First-principles data

mBEEF gives a neutral indium-site vacancy (site 3 of 5) in In5GaP4Sb2 [P3m1, #156] (36-atom cell, chemical potentials of the pure elements) (remark: doubtful: it includes the strain energy of another functional's geometry) an E_f of 1.46 eV.
optB86b-vdW gives orthorhombic PtSi [Pnma] (remark: doubtful: it includes the strain energy of another functional's geometry) an E_form of -0.64 eV per atom. Experiment gives it a formation enthalpy of -120 kJ/mol (298.15 K).
HSE06 predicts that IrSbP [P2_1/c, #14] has an E_form of -0.75 eV per atom.
r2SCAN+D3(BJ)-ATM gives the (110) surface of ScAu2Zn [Fm-3m] (6.9 Å film) a surface energy γ of 1.30 J m⁻².